## InNbO4 in Pnc2, +1.2% biaxial strain in the (001) plane
r2SCAN results
V/N: 12.3 Å^3/atom
measured: unstrained InNbO4 (P2/c): volume = 11.96 Å³/atom (diffraction)

## Ag₂ZnGa in I4̄m2
MACE-MPA-0 (machine-learned potential) results
V/N: 16.9 Å^3/atom

## Sr₆PtAg in Amm2
r2SCAN results
V/N: 40.6 Å^3/atom

## BeGaB in F4̄3m
vdW-DF2 results
V/N: 10.8 Å^3/atom